We ran r2SCAN on TlHfS2Cl (space group P21/m, monoclinic) (ε = +3% along [010], all other strain components zero) and found that its calculated band-gap energy is 1.79 eV.
When AlBr2I (space group P63/mmc) is calculated with TPSS, the calculated band-gap energy is 0.00 eV.
When MnCo2Sn3 (space group Cmmm) (+2% biaxial strain in the (100) plane) is calculated with HSE06 (remark: doubtful: it relaxed to a cell whose proportions differ from the given one's by over 8%), the calculated band-gap energy is 0.00 eV.
When BiAlF6 (space group R-3) is calculated with DD-r²SCANH+SOC, the calculated band-gap energy is 8.92 eV.
When Mg2V3O8 (space group P63mc) (on the lattice of Mg2Mo3O8) is calculated with PBEsol (remark: doubtful: the cells may differ in a second way, such as a distortion that only some of them made, so their differences needn't come from the stated change), the calculated band-gap energy is 0.36 eV.
When W4Pd (space group Fmmm) is calculated with HSE03, the calculated band-gap energy is 0.00 eV.
When HfZr2Pt3Zn3 (space group Amm2, orthorhombic) is calculated with r2SCAN, the calculated band-gap energy is 0.00 eV.
When CdSbO2F (space group P21/m, monoclinic) (under biaxial strain of -0.5% in the (100) plane) is calculated with RS-DDH, the calculated band-gap energy is 3.87 eV.
When berndtite (tin disulfide) (space group P-3m1, trigonal) (strained +1.2% in shear between [0001] and [11-20]) is calculated with HSE06+D3(BJ), the calculated band-gap energy is 2.33 eV. In the lab, unstrained SnS2 (2H polytype, hexagonal layered, P-3m1) shows a band gap of 2.25 eV (single crystal, 300 K, FTIR optical absorption).
When AlB2-type magnesium diboride (space group P6/mmm, hexagonal) is calculated with vdW-DF-cx, the calculated band-gap energy is 0.00 eV. Experimentally, it has a band gap of 0 eV (a metal, no gap).
When selenium trioxide (space group P21/c, monoclinic) is calculated with HSE06+D3(BJ), the calculated band-gap energy is 4.83 eV.
We ran PBEsol on Sn (space group Fmmm) and found that its calculated band-gap energy is 0.00 eV. In experiments on Sn (α), the band gap is 0.0 eV (300 K, direct).